Simulation summary

GGA-PBEsol run on Sr2ZnPBi in Cmc21, at 2 GPa finished: volume = 26.9 Å³/atom
r²SCAN run on rhombohedral Mn2S3 in #167 finished: density of states within about 0.2 eV of the Fermi level = 0.472 states/eV per atom, largest spin moment on one atom = 2.937 μB
GGA-PBEsol run on rhombohedral K5HBr4 in #166 finished: hole mass (harmonic mean over directions) = 5.507 m_e
HSE12 run on orthorhombic Li7Cu in #69 finished: calculated band gap = 0.00 eV
TM run on trigonal VMo3S7Se in #156, cell parameters taken from VSn3S7Se finished: density of states within about 0.4 eV of the Fermi level = 0.876 states/eV per atom, spin polarisation near the Fermi level = 59.59 %, largest spin moment on one atom = 1.825 μB
AM05 run on FePd2Au in P4/mmm, spins parallel finished: density of states within about 0.4 eV of the Fermi level = 0.704 states/eV per atom, spin polarisation near the Fermi level = -52.03 %, largest spin moment on one atom = 3.058 μB
SevenNet-l3i5 (machine-learned potential) run on CoAg5 in Cmmm (remark: not the ground state) finished: shear modulus (Hill average) = 35.25 GPa, Young's modulus (Hill average) = 96.31 GPa, Poisson's ratio (Hill average) = 0.366, longitudinal speed of sound in a polycrystal = 4.138 km/s, transverse speed of sound in a polycrystal = 1.901 km/s, elastic Debye temperature = 248.1 K
HSE run on orthorhombic YAuSnS3 in #63 (remark: doubtful: it includes the strain energy of another functional's geometry) finished: formation energy = -1.11 eV/atom
r²SCAN run on rhombohedral VMnCo4Ga2 in #166 finished: lattice constant a = 4.037 Å, lattice constant c = 39.87 Å, density = 8.519 g/cm³, mean distance to the nearest neighbour = 2.439 Å, shortest distance from V to its first shell of neighbours = 2.408 Å, longest distance from V to its first shell of neighbours = 2.510 Å
LDA run on orthorhombic HgO finished: volume = 14.3 Å³/atom [experimental value: volume = 16.07 Å³/atom (diffraction)]
GGA-PBEsol run on tetragonal CoCu3 in #139 finished: magnetic moment = 0.34 μB/atom
TM run on Nb4Mn3Fe in Pmmm, +1.6% biaxial strain in the (010) plane finished: density of states within about 0.2 eV of the Fermi level = 0.591 states/eV per atom, spin polarisation near the Fermi level = 44.85 %, largest spin moment on one atom = 1.089 μB